Simulation summary

1. BaCu2Sn in R-3m, #166: SevenNet-0 (machine-learned potential) volume per atom 25.2 Å³ per atom
2. MnGe2SeTe2 in P3m1, #156: DFT (LDA) (remark: not the ground state) C33 89.93 GPa, C44 36.43 GPa, Poisson's ratio from the Hill-averaged bulk and shear moduli 0.273
3. TiTa3Nb2C6 in P3m1: DFT-PBEsol electron-phonon resistivity at 300 K 19.0 micro-ohm cm
4. Cd3Zn2SeSTe3 in Cm, #8: DFT-r2SCAN volume per atom 28.9 Å³ per atom
5. Mg2STe in R3m, #160, +3% biaxial strain in the (0001) plane: HSE12 theoretical minimum vertical band gap 2.705 eV
6. stibnite-type Bi2S3: r²SCAN+D3(BJ) crystal density 6.818 g/cm3, average distance from each atom to its closest neighbor 2.653 angstrom, lattice parameter along the a axis 11.36 angstrom, b 3.982 angstrom, unit cell dimension c 11.07 angstrom, mean nearest-neighbour (NN) distance of bismuth for a coordination number of 3 2.689 angstrom; vs measured: density = 6.78 g/cm³ (bismuthinite, natural mineral), a = 11.354, b = 3.991, c = 11.188 Å (diffraction, on the paper's own axes)
7. Pb4CdSTe4 in R-3m, #166, +1.6% biaxial strain in the (0001) plane: PET-OMAD-S (machine-learned potential) (remark: without LO-TO splitting) highest phonon wavenumber at q = 0 (without LO–TO splitting) 175 cm^-1
8. Fe2Pd4CuPt in Cmmm, #65, at 16 GPa: DFT-r2SCAN volume per atom 13.1 Å³ per atom
9. ZrTaNb2N4 in P3m1: rVV10 density of states within about 0.2 eV of the Fermi energy 0.232 states/eV per atom
10. MgZnGeO4 in Imma, #74: r²SCAN+D3(BJ) reciprocal of the direction-averaged inverse hole effective mass 0.944 m_0
11. NaMgAsO4 in I-4, #82, at 20 GPa: SCAN+rVV10 volume per atom 11.0 Å³ per atom
12. IrAsO4 in I4_1md, #109: PBEsol+SOC density of states within about 0.4 eV of the Fermi energy 0.342 states/eV per atom, max. atomic spin moment ms 0.021 Bohr magnetons
13. tetragonal MoO2: SCAN density of states within about 0.2 eV of the Fermi energy 0.193 states/eV per atom, spin polarization P close to the Fermi level 100 %, max. atomic spin moment ms 1.855 Bohr magnetons
14. ilmenite-type ZnTiO3, +2.4% biaxial strain in the (0001) plane: DFT-PBEsol strain energy 14.57 meV/atom, ⟨σ∥⟩ (tension positive) 9.342 GPa
15. OsTlOCl4 in C2/m, #12, +3% biaxial strain in the (100) plane: r²SCAN+rVV10 volume per atom 22.2 Å³ per atom
16. SrMnCoP2 in I-4m2, #119: DFT-PBEsol C33 93.02 GPa, C44 59.14 GPa, Poisson's ratio from the Hill-averaged bulk and shear moduli 0.231, longitudinal acoustic velocity (polycrystalline average) 5.730 km s⁻¹, polycrystalline shear wave velocity 3.390 km s⁻¹, Debye temperature ΘD from the average sound velocity 443.7 K
17. Hf2Pd3Ag in P4mm, #99: OFR2 theoretical band gap 0.00 eV
18. Al2SSe2 in Imm2, #44, on the lattice of Ga2SSe2: DD-PBE0 theoretical minimum vertical band gap 3.634 eV
19. Ta8MnMo in P-1, #2: rev-vdW-DF2 density of states within about 0.2 eV of the Fermi energy 0.909 states/eV per atom
20. Sc2AlN3 in P-3m1, #164, +2.4% biaxial strain in the (0001) plane: DFT-r2SCAN lattice parameter along the a axis 3.166 angstrom, unit cell dimension c 7.466 angstrom, crystal density 4.073 g/cm3, average distance from each atom to its closest neighbor 2.195 angstrom, shortest bond length from Al to its first coordination sphere 2.144 angstrom, longest Al–X distance (X = first-shell neighbor) 2.144 angstrom
21. Y2Si3Ge in C222_1, #20: rev-vdW-DF2 density of states within about 0.4 eV of the Fermi energy 0.391 states/eV per atom
22. Rb4ClBr3 in Pm-3m, #221, +1.2% uniaxial strain along [110]: DFT-r2SCAN volume per atom 40.4 Å³ per atom
23. MgPtPd2 in P4/mmm, +2% biaxial strain in the (001) plane, other dimensions held: DFT-HSE06 lowest optical phonon frequency at Γ (imaginary shown as negative) 108.7 cm^-1
24. BaTa2O6 in P-31m, -3% biaxial strain in the (11-20) plane: HISS theoretical band gap 6.72 eV; vs measured: unstrained BaTa2O6 (orthorhombic): band gap = 4.1 eV